DFT results

With r2SCAN, we obtain for Th2O(PO4)2 [Cmce] a mean vibrational wavenumber of the Th sublattice of 131 cm⁻¹, a mean vibrational wavenumber of the P sublattice of 651 cm⁻¹ and a mean vibrational wavenumber of the O sublattice of 459 cm⁻¹. Calculations on hexagonal WSe2 (tungsten(IV) selenide) [No. 186] with r2SCAN and r2SCAN+rVV10 yield an ordinary index of refraction n_o (E ⊥ c) of 3.791 and a refractive index for polarisation parallel to the c-axis of 2.469. When WSe2 (P63/mmc) is measured, the refractive index is 3.99 (at 1550 nm, in the basal plane, spectroscopic ellipsometry) and the refractive index is 4.5 (at 589 nm, only one index listed).